Simulation summary

GaZrSe (I4/mmm)
functional: DFT (r2SCAN)
volume: 19 Å³ per atom

Ga<sub>2</sub>ZrGe (I4/mmm)
functional: DFT (r2SCAN)
volume: 17 Å³ per atom

AcK<sub>2</sub>SbTe<sub>4</sub> (P2/m)
functional: r2SCAN+rVV10
volume: 38 Å³ per atom

Al<sub>3</sub>Mn<sub>3</sub>V<sub>2</sub> (Immm)
functional: DFT (r2SCAN)
volume: 14 Å³ per atom

YScCr2O8 (F222)
functional: r2SCAN+U
volume: 12 Å³ per atom

Sn<sub>2</sub>Ta<sub>5</sub>Si (I4/mcm)
functional: DFT (r2SCAN)
volume: 18 Å³ per atom

Au<sub>5</sub>Rb (P6/mmm)
functional: DFT (r2SCAN)
volume: 22 Å³ per atom
experimental value: volume = 21.29 Å³/atom (diffraction)

Al<sub>2</sub>RhV<sub>2</sub> (I4/mmm)
functional: DFT (r2SCAN)
volume: 14 Å³ per atom

LaY3Al8 (R3m)
functional: DFT (r2SCAN)
volume: 21 Å³ per atom

MgYLa<sub>6</sub> (P4/mmm)
functional: DFT (r2SCAN)
volume: 36 Å³ per atom

InBiK<sub>2</sub>S<sub>4</sub> (P2/m)
functional: r2SCAN+rVV10
volume: 25 Å³ per atom

CrK<sub>2</sub>S<sub>4</sub> (Pnma)
functional: r2SCAN+rVV10
volume: 25 Å³ per atom

KGe<sub>2</sub>Se<sub>4</sub> (Cm)
functional: r2SCAN+rVV10
volume: 29 Å³ per atom

BiAgRbCs (P2<sub>1</sub>/m)
functional: r2SCAN+rVV10
volume: 40 Å³ per atom

Sn<sub>2</sub>Ni<sub>7</sub>GeAs<sub>2</sub> (I4/mmm)
functional: DFT (r2SCAN)
volume: 15 Å³ per atom

C<sub>14</sub>H<sub>10</sub>Co<sub>2</sub>O<sub>10</sub> (P-1)
functional: r2SCAN+rVV10
volume: 12 Å³ per atom

AlMn<sub>3</sub>Cr<sub>2</sub> (P4/mmm)
functional: DFT (r2SCAN)
volume: 14 Å³ per atom

PdIrBa<sub>2</sub>Ge (P4/nmm)
functional: DFT (r2SCAN)
volume: 29 Å³ per atom

Mg2Pd4Ag3 (C2/m)
functional: DFT (r2SCAN)
volume: 16 Å³ per atom

MgIn2Se4 (P-42m)
functional: r2SCAN+rVV10
volume: 28 Å³ per atom

ordered Na<sub>0.5</sub>Li<sub>0.5</sub>BaH<sub>3</sub> (Fm-3m)
functional: DFT (r2SCAN)
volume: 14 Å³ per atom

TlAgZrCl6 (P-31c)
functional: r2SCAN+rVV10
volume: 29 Å³ per atom

PdTiZr (I4mm)
functional: DFT (r2SCAN)
volume: 18 Å³ per atom

Ga<sub>2</sub>Zn<sub>2</sub>Ca (I4/mmm)
functional: DFT (r2SCAN)
volume: 19 Å³ per atom